First-principles data

zinc-blende AlAs (F-43m) by PBE+D3 -> cell length a 5.665 Å [experiment: a = 5.66 Å (zincblende, 291 K)]
theta-Fe4Al13 (#12) by vdW-DF2 -> cell length a 15.582 Å, unit cell dimension b 8.141 Å, unit-cell edge length c 12.584 Å, β angle 107.78 degrees [experiment: a = 15.495, b = 8.084, c = 12.491 Å (monoclinic, powder XRD, on the paper's own axes)]
Pt2Al3 (#164) by rVV10 -> cell length a 4.264 Å, unit-cell edge length c 5.290 Å [experiment: a = 4.207, c = 5.173 Å (Ni2Al3 type, powder XRD with LaB6 standard)]
orthorhombic zinc germanium nitride by B3LYP -> cell length a 5.506 Å, unit cell dimension b 6.494 Å, unit-cell edge length c 5.239 Å [experiment: a = 5.467, b = 6.446, c = 5.191 Å (powder XRD, on the paper's own axes)]